With PBEsol0, we obtain for Be4MgTe5 (space group I-4m2) (lattice parameters set to Be4CdTe5 values) an absorption edge at α = 10 μm⁻¹ of 4.759 eV, a reflectance at 589 nm of 18.70 %, a refractive index at 589 nm of 2.524, an optical extinction coefficient at a wavelength of 589 nm of 0.000, a refractive index at 193 nm of 3.499 and an optical extinction coefficient at a wavelength of 193 nm of 2.983.

Calculations on lead sulphide (space group P63mc) with r²SCAN0 yield a calculated Eg (direct) of 1.637 eV. Experiment gives PbS (rocksalt, Fm-3m) a smallest direct gap of 0.41 eV (300 K, direct).

With DFT (PBEsol), we obtain for VMo4Sn (space group Cmmm) (P = 6 GPa) a volume of 15.2 Å3/atom.

With r2SCAN meta-GGA, we obtain for TbPtAs (space group F-43m) a magnetization M of 2.00 μB/atom.

Calculations on NaAlGeSe4 (space group I-4) with HSEsol yield a CBM effective mass of 0.56 mₑ.

Calculations on C3H5NS2 (space group P-1) with MACE-MPA-0+D3(BJ) (machine-learned potential) yield an E_f of -0.22 eV per atom.

With PBEsol+DMFT, we obtain for TbMnSb2 (space group P4/nmm) (remark: 4f levels left out) a calculated energy gap of 0.00 eV.

Calculations on Al2CS (space group R-3m) with r2SCAN meta-GGA yield a volume of 12.0 Å3/atom.

With DFT (PBEsol), we obtain for Au6Al (space group R-3) (P = 5 GPa) (remark: doubtful) a refractive index at 589 nm of 0.935.

Calculations on Ag2Si3 (space group P-3m1) with DFT (PBEsol) yield an E_f of 0.35 eV per atom.

With SOGGA11, we obtain for TiNiCo2 (space group P4/mmm) an electronic DOS in a window of about ±0.2 eV centered on the Fermi energy of 1.169 states/eV per atom, a ⟨vF⟩ of 2.144 10⁵ m/s, a spin polarization P close to the Fermi level of -18.15 %, a maximum spin magnetic moment on a single atom of 0.658 Bohr magnetons, a MAE (positive for easy axis) of 0.013 meV atom⁻¹ and a magnetocrystalline anisotropy constant K (K > 0 for an easy axis) of 0.188 MJ/m³.

With rev-vdW-DF2, we obtain for ZrTi2SnS8 (space group P2) an electronic DOS in a window of about ±0.4 eV centered on the Fermi energy of 0.169 states/eV per atom.

Calculations on RbCu4Bi3 (space group P4/mmm) with SevenNet-l3i5 (machine-learned potential) yield a wavenumber of the lowest-lying optical phonon at the Brillouin zone centre (negative if imaginary) of 27.48 cm^-1.

Calculations on Ba3SrGe2O8 (space group Amm2) with BEEF-vdW yield a calculated Eg (direct) of 2.332 eV.

With SOGGA, we obtain for Pb7SnS6Se2 (space group C2/m) (remark: doubtful: the gap is so narrow that the bands may be crossed or inverted) a calculated Eg (direct) of 0.117 eV.

With r²SCAN+D3(BJ), we obtain for HgP2 (space group P63/mmc) ((0001) plane strained biaxially by +1%) a volume of 22.8 Å3/atom.

With PET-OMat-S (machine-learned potential), we obtain for bismuth orthoniobate (space group Cmc21) (uniaxially strained by +2% along [100], zero transverse strain) an energy relative to the unstrained structure of 5.386 meV atom⁻¹ and an axial stress under uniaxial loading (tensile positive) of 5.713 GPa.

Calculations on Cu4MnTe4 (space group I-42m) with r2SCAN meta-GGA yield a volume of 23.4 Å3/atom.

With rev-vdW-DF2, we obtain for Sn4CGe3 (space group P3m1) (shear strain of +3.6% between the [0001] and [1-100] directions) an electronic DOS in a window of about ±0.2 eV centered on the Fermi energy of 0.256 states/eV per atom.

With DFT (PBEsol), we obtain for Fe2Au6Ag (space group C2/m) an average Ag-site bond length (12 nearest neighbors) of 2.821 angstrom.

With TPSS, we obtain for Si2BiO3 (space group Cmcm) an electronic DOS in a window of about ±0.4 eV centered on the Fermi energy of 0.250 states/eV per atom.

Calculations on U2RuGa8 (space group P4/mmm) (+0.8% uniaxial strain parallel to [001]) with DFT (PBEsol) (remark: not the ground state) yield an average transverse strain of -0.262 %.

Calculations on lanthanum iron oxide (space group Imma) with r2SCAN meta-GGA yield a volume of 12.2 Å3/atom. Measurements on LaFeO3 (Pnma) find a volume of 12.14 Å³/atom (275 K, diffraction).

With DFT (PBEsol), we obtain for MnAu2Ag6 (space group P-1) a longitudinal sound velocity vl (polycrystalline) of 3.801 km/s, a S-wave velocity of the polycrystalline material of 1.715 km/s and a ΘD (elastic) of 226.3 K.